Computed values

crystal & space group & case & theory & remark & result & experimental value \\
\hline
Mo4S5SeTe2 & P3m1 & -4.5% biaxial strain in the (0001) plane & LDA & - & computed energy gap 0.00 eV & - \\
hexagonal ordered In$_{0.5}$Ga$_{0.5}$S & P6$_{3}$mc, no. 186 & (0001) biaxial strain, ε = +1.5% & PBE0@PBE & - & computed energy gap 2.21 eV & - \\
cubic MoFe$_{2}$Al & Fm$\bar{3}$m, no. 225 & - & revPBE & - & net magnetic moment μ 0.21 μB per atom & - \\
orthorhombic Cd$_{3}$PbS$_{4}$ & Amm2, no. 38 & - & PET-OMat-S (machine-learned potential) & - & cell volume per atom 28.5 Å³ per atom & - \\
Bi5SbTe6 & P3m1 & - & PET-OMat-S (machine-learned potential) & doubtful: it includes the strain energy of another functional's geometry & formation energy per atom -0.17 eV/atom & - \\
triclinic Li$_{2}$BiAsF$_{12}$ & P$\bar{1}$, no. 2 & - & PBE & - & d$_{max}$ from Li to its first coordination shell 2.132 angstrom & - \\
chalcopyrite AgInTe$_{2}$ & - & - & MACE-MPA-0+D3(BJ) (machine-learned potential) & - & lowest optical phonon frequency at Γ (imaginary shown as negative) 23.45 cm^-1 & - \\
MoSeTe & - & nanosheet, +1.5% in-plane biaxial strain & rSCAN & doubtful & VBM depth below vacuum 5.22 eV & - \\
rhombohedral ordered ZnSe$_{0.4}$Te$_{0.6}$ & R3m, no. 160 & ε$_{biax}$ = +2% in the (10$\bar{1}$0) plane, all other strains zero & PBE & - & hole effective mass (harmonic mean over directions) 0.164 m₀; total energy per atom referenced to zero strain 6.909 meV atom⁻¹; mean in-plane normal stress in the tension-positive convention 2.078 GPa & - \\
orthorhombic TiTaAl$_{4}$ & Imma, no. 74 & - & MACE-MPA-0 (machine-learned potential) & without LO-TO splitting & maximum zone-center phonon frequency (no LO-TO splitting) 341 cm^-1 & - \\
Pt3Si3BC & Amm2 & - & PBE & - & formation energy per atom 0.43 eV/atom & - \\
In5PAs4 & Cm & -1.5% biaxial strain in the (001) plane & PBEsol & - & total energy per atom referenced to zero strain 3.674 meV atom⁻¹; mean in-plane normal stress in the tension-positive convention -1.425 GPa & - \\
orthorhombic Li$_{2}$GaAlO$_{4}$ & C222$_{1}$, no. 20 & - & PBE & - & formation energy per atom -2.39 eV/atom & - \\
tetragonal ordered Hf$_{0.25}$Zr$_{0.75}$O$_{2}$ & P$\bar{4}$m2, no. 115 & - & PBEsol & - & cell volume per atom 11.0 Å³ per atom & - \\
tetragonal ordered Mg$_{0.5}$Zn$_{0.5}$O & I$\bar{4}$2d, no. 122 & (100) biaxial strain, ε = +1% & GW (G0W0@PBE) & - & computed minimum direct band gap 3.800 eV & Mg0.5Zn0.5O (alloy, P63mc): band gap 4.5 eV (film) \\
trigonal Zr$_{4}$Nb$_{2}$C$_{3}$N$_{3}$ & P$\bar{3}$m1, no. 164 & P$\bar{3}$m1 ordered phase, 33% dissimilar pairs & PBEsol & - & unit cell dimension a 3.211 angstrom; c lattice constant 15.75 angstrom; density ρ 7.423 g/cm³; avg. NN distance r$_{NN}$ 2.256 angstrom & - \\
trigonal ordered Sn$_{0.25}$Si$_{0.75}$ & P3m1, no. 156 & - & LDA & - & cell volume per atom 22.8 Å³ per atom & - \\
GeSe2 & - & sheet, +1.6% biaxial strain in its plane & PBE & - & computed energy gap 0.00 eV & - \\
cubic Fe$_{2}$CoNi & Fm$\bar{3}$m, no. 225 & 3 GPa & PBEsol & - & unit cell dimension a 5.597 angstrom; density ρ 8.688 g/cm³; avg. NN distance r$_{NN}$ 2.424 angstrom; minimum distance from Fe to its nearest neighbors 2.424 angstrom; d$_{max}$ from Fe to its first coordination shell 2.424 angstrom; relative change in volume ΔV/V$_{0}$ -1.394 % & - \\
ZnCdSeTe & Pmm2 & - & PBE+D4 & - & hole effective mass (harmonic mean over directions) 0.160 m₀ & - \\
orthorhombic Ni$_{8}$Zn$_{5}$B$_{4}$ & Cmmm, no. 65 & - & PBE & - & unit cell dimension a 8.261 angstrom; b-axis length 15.58 angstrom; c lattice constant 2.742 angstrom & - \\
orthorhombic Ca$_{3}$CdO$_{4}$ & Cmmm, no. 65 & uniaxially strained by -1.5% along [100] & GW (G0W0@PBEsol) & - & computed energy gap 4.23 eV & - \\
orthorhombic BeZnO$_{2}$ & Pmn2$_{1}$, no. 31 & (001) biaxial strain, ε = -1% & HSE06@PBE & - & computed minimum direct band gap 4.106 eV & - \\
monoclinic CoPt$_{3}$Ge$_{4}$ & Pm, no. 6 & - & r²SCAN & - & density of states N(E) averaged over approximately E$_{F}$ ± 0.2 eV 0.324 states/eV per atom & - \\
A-type La$_{2}$O$_{3}$ & - & ε$_{biax}$ = -2.4% in the (0001) plane, all other strains zero & PBE & without LO-TO splitting & maximum zone-center phonon frequency (no LO-TO splitting) 454 cm^-1 & unstrained La2O3 (P-3m1): highest zone-centre phonon 408 cm⁻¹ (single crystal, Raman spectroscopy) \\
orthorhombic Y$_{2}$ZrO$_{5}$ & Cmcm, no. 63 & - & PBE & - & effective mass of electrons 0.54 m₀ & - \\
tetragonal NiCu$_{3}$As$_{2}$ & P$\bar{4}$m2, no. 115 & - & WC & - & density of states N(E) averaged over approximately E$_{F}$ ± 0.2 eV 0.408 states/eV per atom & - \\
trigonal TiSiC$_{2}$ & P3m1, no. 156 & - & MACE-MPA-0+D3(BJ) (machine-learned potential) & - & modulus of rigidity (Hill average) 68.96 GPa; E$_{VRH}$ 183.6 GPa; C$_{11}$ 323.0 GPa; C$_{12}$ 148.7 GPa; C$_{13}$ 105.2 GPa; C$_{33}$ 282.2 GPa & - \\
hexagonal Li$_{8}$SiO$_{6}$ & P6$_{3}$cm, no. 185 & - & PBEsol & - & cell volume per atom 8.9 Å³ per atom & volume 9.03 Å³/atom (diffraction) \\
cubic Mo$_{6}$PtAl & Pm$\bar{3}$, no. 200 & - & PET-OMat-S (machine-learned potential) & without LO-TO splitting & maximum zone-center phonon frequency (no LO-TO splitting) 334 cm^-1 & - \\
wurtzite SiC & - & uniaxially strained by -1% along [0001] & WC & - & lowest optical phonon frequency at Γ (imaginary shown as negative) 253.5 cm^-1 & - \\
tetragonal LaSi$_{2}$TaO$_{8}$ & I$\bar{4}$, no. 82 & - & MACE-MPA-0 (machine-learned potential) & without LO-TO splitting & maximum zone-center phonon frequency (no LO-TO splitting) 820 cm^-1 & - \\